DFT results

When Ti2ZrS3Se3 (P3m1) (+3% uniaxial strain along [1-100]) is calculated with rev-vdW-DF2, the cell parameter a is 3.607 Å, the c lattice constant is 17.50 Å, the density is 4.457 g cm⁻³, the nearest-neighbor distance averaged over all atoms is 2.532 Å, the minimum first-shell distance around Zr is 2.659 Å and the distance from Zr to its farthest first-shell neighbor is 2.676 Å.

We ran GGA-PBEsol on Pt2Ni2GeSi3 (Pm) (+0.8% biaxial strain in the (001) plane) and found that its cell parameter a is 5.427 Å, its b-axis length is 3.502 Å, its c lattice constant is 5.801 Å, its density is 10.01 g cm⁻³, its nearest-neighbor distance averaged over all atoms is 2.329 Å and its minimum first-shell distance around Ge is 2.347 Å.

When NbSnSe2Te2 (P2/m) (-3% biaxial strain in the (001) plane) is calculated with PBE+D3(BJ), the cell parameter a is 5.933 Å, the b-axis length is 3.564 Å, the c lattice constant is 7.179 Å, the density is 6.836 g cm⁻³, the nearest-neighbor distance averaged over all atoms is 2.679 Å and the minimum first-shell distance around Te is 2.789 Å.

When Sc3CoC4 (high-temperature orthorhombic, Immm) is measured, a = 3.395, b = 4.375, c = 11.997 Å (single crystal, 300 K, single-crystal X-ray diffraction, on the paper's own axes). We ran GGA-PBE on Sc3CoC4 (Immm) (-2% biaxial strain in the (001) plane) and found that its cell parameter a is 3.358 Å, its b-axis length is 4.251 Å, its c lattice constant is 12.09 Å, its density is 4.653 g cm⁻³, its nearest-neighbor distance averaged over all atoms is 1.853 Å and its minimum first-shell distance around Co is 2.049 Å.

We ran PBE+U on Cs2AgCrF6 (P-3m1) and found that its cell parameter a is 6.428 Å and its c lattice constant is 6.147 Å.

When unstrained PbF2 (fluorite, Fm-3m) is measured, the density is 7.763 g/cm³ (single crystal, 291 K). When unstrained PbF2 (β, fluorite, Fm-3m) is measured, a = 5.94 Å. When PbF2 (Fm-3m) (-1.5% biaxial strain in the (111) plane) is calculated with GGA-PBEsol, the cell parameter a is 5.868 Å, the density is 8.068 g cm⁻³, the nearest-neighbor distance averaged over all atoms is 2.530 Å, the minimum first-shell distance around F is 2.530 Å, the distance from F to its farthest first-shell neighbor is 2.572 Å and the lattice strain perpendicular to the (111) planes is 1.758 %.

When GeBi2Sb2Te7 (P-3m1) (-3% uniaxial strain along [11-20]) is calculated with rev-vdW-DF2, the cell parameter a is 4.335 Å, the c lattice constant is 24.07 Å, the density is 7.030 g cm⁻³, the nearest-neighbor distance averaged over all atoms is 3.040 Å, the minimum first-shell distance around Te is 2.988 Å and the distance from Te to its farthest first-shell neighbor is 3.248 Å.

When ScGe2SbTe5 (P3m1) is calculated with rev-vdW-DF2, the cell parameter a is 4.215 Å, the c lattice constant is 17.05 Å, the density is 6.014 g cm⁻³, the nearest-neighbor distance averaged over all atoms is 2.929 Å, the minimum first-shell distance around Sb is 2.973 Å and the distance from Sb to its farthest first-shell neighbor is 3.269 Å.

We ran r²SCAN on TaNb2AsO10 (Pm) (-2% uniaxial strain along [010]) and found that its cell parameter a is 3.920 Å, its b-axis length is 3.691 Å, its c lattice constant is 12.75 Å, its density is 5.414 g cm⁻³, its nearest-neighbor distance averaged over all atoms is 1.823 Å and its minimum first-shell distance around As is 1.656 Å.

When W2SO9 (Cmmm) is calculated with GGA-PBE, the cell parameter a is 7.288 Å, the b-axis length is 11.71 Å, the c lattice constant is 3.769 Å, the density is 5.613 g cm⁻³ and the nearest-neighbor distance averaged over all atoms is 1.779 Å.

When ErCrTaO6 (C2) is calculated with PBE+U, the cell parameter a is 10.97 Å, the b-axis length is 8.931 Å, the c lattice constant is 5.129 Å and the angle between the a and c axes of the conventional cell is 117.6 deg.

Measurements on FeB (Pnma) find a = 5.501, b = 2.948, c = 4.06 Å (powder X-ray diffraction, on the paper's own axes). Measurements on unstrained FeB (Pnma) find a density of 6.75 g/cm³. We ran GGA-PBE on beta-FeB (Pnma) (-2.25% biaxial strain in the (001) plane) and found that its cell parameter a is 5.321 Å, its b-axis length is 2.881 Å, its c lattice constant is 4.083 Å, its density is 7.073 g cm⁻³, its nearest-neighbor distance averaged over all atoms is 1.939 Å and its minimum first-shell distance around Fe is 2.106 Å.

We ran GGA-PBEsol on In2SbCl (Pmn21) and found that its cell parameter a is 4.522 Å, its b-axis length is 9.245 Å, its c lattice constant is 5.496 Å, its density is 5.591 g cm⁻³, its nearest-neighbor distance averaged over all atoms is 2.703 Å and its minimum first-shell distance around In is 2.596 Å.

We ran GGA-PBEsol on LuScFe4O8 (C2/m) (remark: not the ground state) and found that its cell parameter a is 16.62 Å, its b-axis length is 3.380 Å, its c lattice constant is 5.844 Å, its density is 5.820 g cm⁻³, its nearest-neighbor distance averaged over all atoms is 1.985 Å and its angle between the a and c axes of the conventional cell is 96.80 deg.

When TaW3S6Te2 (P3m1) (-0.75% uniaxial strain along [1-100]) is calculated with PBE+D3(BJ), the cell parameter a is 3.215 Å, the c lattice constant is 25.31 Å, the density is 8.600 g cm⁻³, the nearest-neighbor distance averaged over all atoms is 2.478 Å, the minimum first-shell distance around S is 2.400 Å and the distance from S to its farthest first-shell neighbor is 2.433 Å.

As measured, unstrained LiNbO3 (R3c) has a density of 4.7 g/cm³ (single crystal, Li-deficient). As measured, unstrained LiNbO3 (ferroelectric, R3c) has a = 5.15, c = 13.863 Å (single crystal, 298 K). When rhombohedral LiNbO3 (R3c) (-3% biaxial strain in the (11-20) plane) is calculated with GGA-PBEsol, the cell parameter a is 5.044 Å, the c lattice constant is 13.40 Å, the density is 4.869 g cm⁻³, the nearest-neighbor distance averaged over all atoms is 1.899 Å, the minimum first-shell distance around Nb is 1.866 Å and the distance from Nb to its farthest first-shell neighbor is 2.121 Å.

When HfNi2Si2 (I4/mmm) (-1% biaxial strain in the (001) plane) is calculated with GGA-PBEsol, the cell parameter a is 3.674 Å, the c lattice constant is 9.708 Å, the density is 8.924 g cm⁻³, the nearest-neighbor distance averaged over all atoms is 2.360 Å, the minimum first-shell distance around Ni is 2.240 Å and the distance from Ni to its farthest first-shell neighbor is 2.240 Å.

When Sn2S2SeTe (P3m1) (-1% biaxial strain in the (0001) plane) is calculated with PBE+D3(BJ), the cell parameter a is 3.753 Å, the c lattice constant is 12.26 Å, the density is 5.643 g cm⁻³, the nearest-neighbor distance averaged over all atoms is 2.695 Å, the minimum first-shell distance around S is 2.609 Å and the distance from S to its farthest first-shell neighbor is 2.616 Å.

We ran GGA-PBEsol on Ti2AlO4 (Fd-3m) (at 6 GPa) and found that its cell parameter a is 8.200 Å, its density is 4.499 g cm⁻³, its nearest-neighbor distance averaged over all atoms is 1.840 Å, its minimum first-shell distance around Al is 1.749 Å, its distance from Al to its farthest first-shell neighbor is 1.749 Å and its volumetric strain is -2.503 %.

When PrLaNi5Ga (Cmcm) is calculated with GGA-PBE, the cell parameter a is 4.075 Å, the b-axis length is 15.60 Å and the c lattice constant is 8.696 Å.

Experimentally, RuP2 (Pnnm) has a = 5.117, b = 5.891, c = 2.871 Å (diffraction, on the paper's own axes) and a density of 6.256 g/cm³ (loellingite, 298 K). When marcasite-type RuP2 is calculated with GGA-PBEsol, the cell parameter a is 5.112 Å, the b-axis length is 5.879 Å, the c lattice constant is 2.865 Å, the density is 6.288 g cm⁻³, the nearest-neighbor distance averaged over all atoms is 2.275 Å and the minimum first-shell distance around Ru is 2.338 Å.

When SiGe (P3m1) is calculated with GGA-PBE, the cell parameter a is 3.960 Å, the c lattice constant is 9.687 Å, the density is 3.813 g cm⁻³ and the nearest-neighbor distance averaged over all atoms is 2.402 Å.

We ran r²SCAN on Ge2SSe (R-3m) and found that its cell parameter a is 3.893 Å, its c lattice constant is 19.04 Å, its density is 5.108 g cm⁻³ and its nearest-neighbor distance averaged over all atoms is 2.733 Å.

When PtNiSi2 (Pmc21) (-2% uniaxial strain along [010]) is calculated with GGA-PBE, the cell parameter a is 3.513 Å, the b-axis length is 5.738 Å, the c lattice constant is 5.425 Å, the density is 9.414 g cm⁻³, the nearest-neighbor distance averaged over all atoms is 2.329 Å and the minimum first-shell distance around Pt is 2.395 Å.